First-principles data

Q: What does Boltzmann equation in r²SCAN give for ZnCo2O4 (space group P4122)?
A: The share of the lattice thermal conductivity that is tunnelling between modes at 300 K by the Boltzmann equation in r2SCAN is 3.05 % and the mean width of the phonons, as a share of their frequency, at 300 K by the Boltzmann equation in r2SCAN is 1.44 %.

Q: What does Boltzmann equation in r²SCAN give for Ba₂Hf₇O₁₆ (space group No. 148)?
A: The share of the lattice thermal conductivity that is tunnelling between modes at 300 K by the Boltzmann equation in r2SCAN is 13.99 %, the ratio of the lattice thermal conductivity in r2SCAN at 300 K in the best direction to that in the worst is 1.6, the lattice thermal conductivity in r2SCAN at 300 K in the worst direction is 3.93 W/(m K), the mean width of the phonons, as a share of their frequency, in r2SCAN at 300 K is 2.7 % and the mean lattice thermal conductivity at 300 K by the Boltzmann equation in r2SCAN is 4.67 W/(m K).

Task: estimate the Boltzmann equation in r²SCAN result for Be₆SiO₈ (space group No. 31).
Answer: share of the lattice thermal conductivity that is tunnelling between modes at 300 K by the Boltzmann equation in r2SCAN 1.44 %, ratio of the best direction's lattice thermal conductivity to the worst's at 300 K by the Boltzmann equation in r2SCAN 1.95, lattice thermal conductivity in r2SCAN at 300 K in the worst direction 55.3 W/(m K), mean width of the phonons, as a share of their frequency, at 300 K by the Boltzmann equation in r2SCAN 0.25 % and mean lattice thermal conductivity at 300 K by the Boltzmann equation in r2SCAN 79.16 W/(m K)

Q: What does Boltzmann equation in r²SCAN give for Ga₂AlN₃ (space group No. 44)?
A: The share of the lattice thermal conductivity that is tunnelling between modes at 300 K by the Boltzmann equation in r2SCAN is 0.07 %, the ratio of the best direction's lattice thermal conductivity to the worst's at 300 K by the Boltzmann equation in r2SCAN is 1.31, the lattice thermal conductivity in its worst direction at 300 K by the Boltzmann equation in r2SCAN is 114.26 W/(m K), the mean width of the phonons, as a share of their frequency, at 300 K by the Boltzmann equation in r2SCAN is 0.33 % and the mean lattice thermal conductivity in r2SCAN at 300 K is 127.0 W/(m K).

Task: estimate the Boltzmann equation in r²SCAN result for Ba₃Sc₂F₁₂ (space group No. 127).
Answer: share of the lattice thermal conductivity that is tunnelling between modes at 300 K by the Boltzmann equation in r2SCAN 23.62 %, ratio of the best direction's lattice thermal conductivity to the worst's at 300 K by the Boltzmann equation in r2SCAN 1.14, lattice thermal conductivity in its worst direction at 300 K by the Boltzmann equation in r2SCAN 1.80 W/(m K), mean width of the phonons, as a share of their frequency, at 300 K by the Boltzmann equation in r2SCAN 4.14 % and mean lattice thermal conductivity in r2SCAN at 300 K 1.9 W/(m K)

Q: What does Boltzmann equation in r²SCAN give for wolframite-type ScTaO₄?
A: The share of the lattice thermal conductivity that is tunnelling between modes at 300 K by the Boltzmann equation in r2SCAN is 4.09 %, the ratio of the best direction's lattice thermal conductivity to the worst's at 300 K by the Boltzmann equation in r2SCAN is 1.77, the lattice thermal conductivity in its worst direction at 300 K by the Boltzmann equation in r2SCAN is 6.74 W/(m K), the mean width of the phonons, as a share of their frequency, at 300 K by the Boltzmann equation in r2SCAN is 1.58 % and the mean lattice thermal conductivity in r2SCAN at 300 K is 9.4 W/(m K).

Task: estimate the Boltzmann equation in r²SCAN result for Zn₂BiSb₃ (space group No. 14).
Answer: share of the lattice thermal conductivity that is tunnelling between modes at 300 K by the Boltzmann equation in r2SCAN 2.32 %, ratio of the best direction's lattice thermal conductivity to the worst's at 300 K by the Boltzmann equation in r2SCAN 1.90, lattice thermal conductivity in its worst direction at 300 K by the Boltzmann equation in r2SCAN 3.21 W/(m K), mean width of the phonons, as a share of their frequency, at 300 K by the Boltzmann equation in r2SCAN 1.25 % and mean lattice thermal conductivity at 300 K by the Boltzmann equation in r2SCAN 4.34 W/(m K)

Q: What does Boltzmann equation in r²SCAN give for Ba₆SnNb₄O₁₈ (space group No. 166)?
A: The share of the lattice thermal conductivity that is tunnelling between modes at 300 K by the Boltzmann equation in r2SCAN is 17.00 %, the ratio of the lattice thermal conductivity in r2SCAN at 300 K in the best direction to that in the worst is 1.5, the lattice thermal conductivity in r2SCAN at 300 K in the worst direction is 2.22 W/(m K), the mean width of the phonons, as a share of their frequency, in r2SCAN at 300 K is 2.3 % and the mean lattice thermal conductivity at 300 K by the Boltzmann equation in r2SCAN is 2.99 W/(m K).

Q: What does Boltzmann equation in r²SCAN+rVV10 give for CuCdAuSiTe₄ (space group No. 7)?
A: The share of the lattice thermal conductivity that is tunnelling between modes at 300 K by the Boltzmann equation in r2SCAN is 26.40 %, the ratio of the best direction's lattice thermal conductivity to the worst's at 300 K by the Boltzmann equation in r2SCAN is 1.62, the lattice thermal conductivity in its worst direction at 300 K by the Boltzmann equation in r2SCAN is 0.33 W/(m K), the mean width of the phonons, as a share of their frequency, at 300 K by the Boltzmann equation in r2SCAN is 6.08 % and the mean lattice thermal conductivity at 300 K by the Boltzmann equation in r2SCAN is 0.42 W/(m K).

Q: What does Boltzmann equation in r²SCAN give for half-Heusler NbCoSn?
A: The share of the lattice thermal conductivity that is tunnelling between modes at 300 K by the Boltzmann equation in r2SCAN is 1.00 %, the ratio of the best direction's lattice thermal conductivity to the worst's at 300 K by the Boltzmann equation in r2SCAN is 1.00, the lattice thermal conductivity in its worst direction at 300 K by the Boltzmann equation in r2SCAN is 22.62 W/(m K), the mean width of the phonons, as a share of their frequency, at 300 K by the Boltzmann equation in r2SCAN is 0.60 % and the mean lattice thermal conductivity in r2SCAN at 300 K is 22.62 W/(m K).
Experiment gives it a thermal conductivity of 9.8 W/(m K) (polycrystal, 323 K, less the electrons' part, laser flash).

Task: estimate the Boltzmann equation in r²SCAN result for Ag₂PdO₃ (space group No. 185).
Answer: share of the lattice thermal conductivity that is tunnelling between modes at 300 K by the Boltzmann equation in r2SCAN 6.63 %, ratio of the best direction's lattice thermal conductivity to the worst's at 300 K by the Boltzmann equation in r2SCAN 1.12, lattice thermal conductivity in its worst direction at 300 K by the Boltzmann equation in r2SCAN 3.00 W/(m K), mean width of the phonons, as a share of their frequency, at 300 K by the Boltzmann equation in r2SCAN 1.82 % and mean lattice thermal conductivity at 300 K by the Boltzmann equation in r2SCAN 3.13 W/(m K)

Q: What does Boltzmann equation in r²SCAN+rVV10 give for Si₂TeS₃ (space group No. 14)?
A: The share of the lattice thermal conductivity that is tunnelling between modes at 300 K by the Boltzmann equation in r2SCAN is 5.63 %, the ratio of the best direction's lattice thermal conductivity to the worst's at 300 K by the Boltzmann equation in r2SCAN is 12.48, the lattice thermal conductivity in its worst direction at 300 K by the Boltzmann equation in r2SCAN is 0.36 W/(m K), the mean width of the phonons, as a share of their frequency, at 300 K by the Boltzmann equation in r2SCAN is 1.11 % and the mean lattice thermal conductivity in r2SCAN with dispersion forces at 300 K is 2.3 W/(m K).

Q: What does Boltzmann equation in r²SCAN give for Ca₆CBi₂ (space group No. 164)?
A: The share of the lattice thermal conductivity that is tunnelling between modes at 300 K by the Boltzmann equation in r2SCAN is 9.76 % and the mean width of the phonons, as a share of their frequency, at 300 K by the Boltzmann equation in r2SCAN is 2.52 %.

Q: What does Boltzmann equation in r²SCAN give for scheelite LuVO₄?
A: The share of the lattice thermal conductivity that is tunnelling between modes at 300 K by the Boltzmann equation in r2SCAN is 5.72 %, the ratio of the best direction's lattice thermal conductivity to the worst's at 300 K by the Boltzmann equation in r2SCAN is 1.24, the lattice thermal conductivity in its worst direction at 300 K by the Boltzmann equation in r2SCAN is 5.43 W/(m K), the mean width of the phonons, as a share of their frequency, at 300 K by the Boltzmann equation in r2SCAN is 1.80 % and the mean lattice thermal conductivity in r2SCAN at 300 K is 6.3 W/(m K).
Experiment gives LuVO4 (zircon type, I41/amd) a thermal conductivity of 9.77 W/(m K) (along c).

Task: estimate the Boltzmann equation in r²SCAN result for Dy₆ReO₁₂ (space group No. 14).
Answer: share of the lattice thermal conductivity that is tunnelling between modes at 300 K by the Boltzmann equation in r2SCAN 15.90 % and mean width of the phonons, as a share of their frequency, in r2SCAN at 300 K 2.3 %

Task: estimate the Boltzmann equation in r²SCAN result for Hf3SnO8 (space group P2).
Answer: share of the lattice thermal conductivity that is tunnelling between modes at 300 K by the Boltzmann equation in r2SCAN 2.68 %, ratio of the best direction's lattice thermal conductivity to the worst's at 300 K by the Boltzmann equation in r2SCAN 1.55, lattice thermal conductivity in r2SCAN at 300 K in the worst direction 8.50 W/(m K), mean width of the phonons, as a share of their frequency, at 300 K by the Boltzmann equation in r2SCAN 1.28 % and mean lattice thermal conductivity at 300 K by the Boltzmann equation in r2SCAN 11.41 W/(m K)

Q: What does Boltzmann equation in r²SCAN+rVV10 give for Se2S (space group C2) (remark: relaxed again to a volume 9% smaller than its try's)?
A: The share of the lattice thermal conductivity that is tunnelling between modes at 300 K by the Boltzmann equation in r2SCAN is 14.81 %, the ratio of the best direction's lattice thermal conductivity to the worst's at 300 K by the Boltzmann equation in r2SCAN is 4.30, the lattice thermal conductivity in its worst direction at 300 K by the Boltzmann equation in r2SCAN is 0.52 W/(m K), the mean width of the phonons, as a share of their frequency, at 300 K by the Boltzmann equation in r2SCAN is 4.02 % and the mean lattice thermal conductivity at 300 K by the Boltzmann equation in r2SCAN is 1.11 W/(m K).

Task: estimate the Boltzmann equation in r²SCAN result for SrSiTeO₆ (space group No. 149).
Answer: share of the lattice thermal conductivity that is tunnelling between modes at 300 K by the Boltzmann equation in r2SCAN 1.59 %, ratio of the best direction's lattice thermal conductivity to the worst's at 300 K by the Boltzmann equation in r2SCAN 2.06, lattice thermal conductivity in its worst direction at 300 K by the Boltzmann equation in r2SCAN 6.29 W/(m K), mean width of the phonons, as a share of their frequency, at 300 K by the Boltzmann equation in r2SCAN 0.94 % and mean lattice thermal conductivity in r2SCAN at 300 K 10.74 W/(m K)

Q: What does Boltzmann equation in r²SCAN+rVV10 give for ZrMo₂O₈ (space group No. 12)?
A: The share of the lattice thermal conductivity that is tunnelling between modes at 300 K by the Boltzmann equation in r2SCAN is 20.00 %, the ratio of the best direction's lattice thermal conductivity to the worst's at 300 K by the Boltzmann equation in r2SCAN is 1.83, the lattice thermal conductivity in r2SCAN with dispersion forces at 300 K in the worst direction is 1.51 W/(m K), the mean width of the phonons, as a share of their frequency, in r2SCAN with dispersion forces at 300 K is 5.0 % and the mean lattice thermal conductivity at 300 K by the Boltzmann equation in r2SCAN is 2.12 W/(m K).

Task: estimate the Boltzmann equation in r²SCAN+rVV10 result for InGaTe₂ (space group No. 6).
Answer: share of the lattice thermal conductivity that is tunnelling between modes at 300 K by the Boltzmann equation in r2SCAN 0.52 %, ratio of the best direction's lattice thermal conductivity to the worst's at 300 K by the Boltzmann equation in r2SCAN 6.92, lattice thermal conductivity in its worst direction at 300 K by the Boltzmann equation in r2SCAN 1.39 W/(m K), mean width of the phonons, as a share of their frequency, at 300 K by the Boltzmann equation in r2SCAN 0.90 % and mean lattice thermal conductivity at 300 K by the Boltzmann equation in r2SCAN 6.55 W/(m K)

Q: What does Boltzmann equation in r²SCAN+rVV10 give for Ba₄Bi₂O (space group No. 107)?
A: The share of the lattice thermal conductivity that is tunnelling between modes at 300 K by the Boltzmann equation in r2SCAN is 7.26 %, the ratio of the best direction's lattice thermal conductivity to the worst's at 300 K by the Boltzmann equation in r2SCAN is 2.04, the lattice thermal conductivity in its worst direction at 300 K by the Boltzmann equation in r2SCAN is 0.79 W/(m K), the mean width of the phonons, as a share of their frequency, at 300 K by the Boltzmann equation in r2SCAN is 3.42 % and the mean lattice thermal conductivity at 300 K by the Boltzmann equation in r2SCAN is 1.33 W/(m K).

Q: What does Boltzmann equation in r²SCAN give for Zn₂PtO₄ (space group No. 65)?
A: The share of the lattice thermal conductivity that is tunnelling between modes at 300 K by the Boltzmann equation in r2SCAN is 8.56 %, the ratio of the best direction's lattice thermal conductivity to the worst's at 300 K by the Boltzmann equation in r2SCAN is 3.00, the lattice thermal conductivity in its worst direction at 300 K by the Boltzmann equation in r2SCAN is 2.70 W/(m K), the mean width of the phonons, as a share of their frequency, at 300 K by the Boltzmann equation in r2SCAN is 7.58 % and the mean lattice thermal conductivity in r2SCAN at 300 K is 4.8 W/(m K).

Task: estimate the Boltzmann equation in r²SCAN result for CuVF6 (space group P-1).
Answer: share of the lattice thermal conductivity that is tunnelling between modes at 300 K by the Boltzmann equation in r2SCAN 9.24 % and mean width of the phonons, as a share of their frequency, in r2SCAN at 300 K 3.4 %

Q: What does Boltzmann equation in r²SCAN give for Li4Ba3As4 (space group Immm)?
A: The share of the lattice thermal conductivity that is tunnelling between modes at 300 K by the Boltzmann equation in r2SCAN is 7.36 %, the ratio of the lattice thermal conductivity in r2SCAN at 300 K in the best direction to that in the worst is 1.8, the lattice thermal conductivity in r2SCAN at 300 K in the worst direction is 1.04 W/(m K), the mean width of the phonons, as a share of their frequency, in r2SCAN at 300 K is 3.0 % and the mean lattice thermal conductivity at 300 K by the Boltzmann equation in r2SCAN is 1.49 W/(m K).